DFT results

VO2(B) (C2/m), (001) surface, 6.2 Å film by r²SCAN+D3(BJ)-ATM -> calculated E$_{gap}$ 0.0 eV; vs lab value: VO2 (C2/m): band gap 0.6 eV (give or take 0.1, in a phase that strain holds, at an unstated temperature, by infrared spectroscopy and ellipsometry, on a twinned crystal)
LiAg$_2$Ge, (110)-cut slab, about 9 Å thick by DFT (PBE) -> D(E) averaged from about 0.2 eV below to about 0.2 eV above E$_F$ 0.332 states/eV per atom
Sc$_2$Se$_2$Te(100) slab (I$\bar{4}$m2), 4.1 Å film by DFT (PBE) -> ionization potential (IP) 5.6 eV
Mn3Pd2Au (Cmmm), (010) surface, 12.0 Å film by DFT (PBEsol) -> surface energy σ 1.7 J/m2